First-principles data

Pt₂Pb₃S₄Se (space group Cm) by GGA-PBEsol => atomic volume 22.6 Å3/atom
Na₃N (space group P6₃/mmc) by RPBE => atomic volume 17.8 Å3/atom [observed: Na3N (Pm-3m): volume 26.37 Å³/atom (293 K, diffraction)]
zinc-blende GaN (space group F-43m), at 4.5 GPa by GFN1-xTB (tight binding) => atomic volume 12.4 Å3/atom [observed: GaN (P63mc) at ambient pressure: volume 11.52 Å³/atom (diffraction)]
2H-TaS₂ (space group P6₃/mmc) by r2SCAN+D3(BJ) => atomic volume 19.5 Å3/atom [observed: volume 19.18 Å³/atom (diffraction)]
Mo₄S₄Se₃Te (space group P3m1) by PBE+D3(BJ) => atomic volume 18.9 Å3/atom
LiKH₂Te₂ (space group Pm), ε_[001] = +1.6%, uniaxial by GGA-PBE => atomic volume 29.2 Å3/atom
Ga2S3 (space group Imm2), at 4 GPa by DFT-LDA => atomic volume 18.9 Å3/atom [observed: Ga2S3 (Cc) at ambient pressure: volume 21.34 Å³/atom (294 K, diffraction)]
RbC8 (space group P6/mmm) by GGA-PBE => atomic volume 13.9 Å3/atom
W₄SSe₇ (space group P3m1), biaxially strained by +1% in the (0001) plane by GFN1-xTB (tight binding) => atomic volume 18.9 Å3/atom
HgMgTe₁₀ (space group C2/m), pressure: 1 GPa by GGA-PBEsol => atomic volume 30.4 Å3/atom
quartz-type GaPO₄ by PET-OMAD-S+D3(BJ) (machine-learned potential) => atomic volume 12.5 Å3/atom [observed: volume 12.60 Å³/atom (173 K, diffraction)]
RbMgNiF6 (space group Imma) by PBE+U => atomic volume 15.1 Å3/atom
NbPb₂ScO₆ (space group Pmm2), ε_[010] = -1.6%, uniaxial by DFT-LDA => atomic volume 13.1 Å3/atom
Ni₇Pd₂Fe₂Mn (space group Pmm2), ε_[010] = -0.8%, uniaxial by SevenNet-l3i5 (machine-learned potential) => atomic volume 12.0 Å3/atom
ZrTe₂ (space group P3̄m1), pressure: 2 GPa by r2SCAN+rVV10 => atomic volume 29.2 Å3/atom
h-ScN (space group P6₃/mmc), B4-type starting model by GGA-PBEsol => atomic volume 13.2 Å3/atom [observed: ScN (Fm-3m): volume 11.46 Å³/atom (diffraction)]
SbNbO₄ (space group Cmmm) by GGA-PBE => atomic volume 14.0 Å3/atom [observed: SbNbO4 (Pna21): volume 13.47 Å³/atom (diffraction)]
rutile TiO2 (space group P42/mnm), -1.5% biaxial strain in the (110) plane by vdW-DF2 => atomic volume 10.9 Å3/atom [observed: unstrained TiO2 (P42/mnm): volume 10.41 Å³/atom (diffraction)]
Pb₃Y (space group Pm3̄m) by DFT-LDA => atomic volume 27.0 Å3/atom [observed: volume 27.89 Å³/atom (diffraction)]
FeHfSe (space group F4̄3m), ε_[111] = -1.2%, uniaxial by GGA-PBE => atomic volume 16.3 Å3/atom
Ti₃ZrN₄ (space group Pm3̄m) by GGA-PBEsol => atomic volume 10.0 Å3/atom
zinc blende AlP by PET-OMat-S+D3(BJ) (machine-learned potential) => atomic volume 20.3 Å3/atom
SiGe (space group P63mc) by GGA-PBEsol => atomic volume 21.2 Å3/atom
SnHfCd₂O₆ (space group I4/m) by GGA-PBE => atomic volume 12.9 Å3/atom